Calculated properties

Q: What does PBE give for TaTiO₄ (space group #119) (uniaxial [100] strain of -1.5%)?
A: The lattice constant c is 9.966 Å, the density is 6.368 g/cm³, the mean distance to the nearest neighbour is 1.989 Å, the shortest distance from O to its first shell of neighbours is 1.977 Å, the longest distance from O to its first shell of neighbours is 2.128 Å and the mean transverse strain is 0.769 %.

Q: What does r2SCAN give for a 2D form of indium monoselenide?
A: The electron affinity is 3.55 eV.

Task: estimate the PBE result for cobalt(II) selenide (space group #63) (biaxially strained by -1% in the (001) plane).
Answer: volume 14.6 Å³/atom
Experimentally, unstrained CoSe (P63/mmc) has a volume of 15.12 Å³/atom (diffraction).

Q: What does LDA give for RbCsTeI₆ (space group #216)?
A: The calculated smallest direct gap is 1.234 eV.

Q: What does PBE+D3 give for Sn₃MgO₄ (space group #8) (remark: doubtful: it includes the strain energy of another functional's geometry)?
A: The formation energy is -1.59 eV/atom.

Task: estimate the PBEsol result for face-centered cubic palladium.
Answer: volume 14.5 Å³/atom
As measured, Pd (Fm-3m) has a volume of 14.75 Å³/atom (diffraction).

Q: What does PET-OMat-S (machine-learned potential) give for SnGeSi₆O₁₆ (space group #5)?
A: The volume is 16.0 Å³/atom.

Task: estimate the MACE-MPA-0 (machine-learned potential) result for Ba2PbRuO6 (space group C2/m).
Answer: formation energy -1.77 eV/atom

Q: What does LDA give for InScN₂ (space group #166)?
A: The mean electron effective mass is 0.69 m_e.

Task: estimate the PBE result for TiTaSi4 (space group Amm2).
Answer: volume 14.7 Å³/atom

Q: What does MACE-MPA-0 (machine-learned potential) give for Al₂GaB₃P₆ (space group #156)?
A: The elastic constant C44 is 37.72 GPa, the Poisson's ratio (Hill average) is 0.294, the Vickers hardness (empirical estimate) is 6.264 GPa, the longitudinal speed of sound in a polycrystal is 6.927 km/s, the transverse speed of sound in a polycrystal is 3.739 km/s and the elastic Debye temperature is 493.6 K.

Q: What does MACE-MPA-0 (machine-learned potential) give for NbYCaBaO₆ (space group #216)?
A: The volume is 15.2 Å³/atom.

Task: estimate the PBEsol result for a sheet of SnPtSe4 (on the lattice of SnPtS4).
Answer: electron affinity 4.59 eV

Task: estimate the SevenNet-l3i5 (machine-learned potential) result for Cu3Au-type Pt₃Ti.
Answer: longitudinal speed of sound in a polycrystal 4.418 km/s, transverse speed of sound in a polycrystal 2.060 km/s and elastic Debye temperature 277.4 K

Q: What does PET-OMat-S (machine-learned potential) give for Fe3AlB (space group Pm-3m)?
A: The formation energy is -0.15 eV/atom.

Q: What does WC give for SnAuZnLi (space group #216) (P = 1.5 GPa)?
A: The density of states within about 0.2 eV of the Fermi level is 0.240 states/eV per atom and the mean Fermi velocity is 10.55 10⁵ m/s.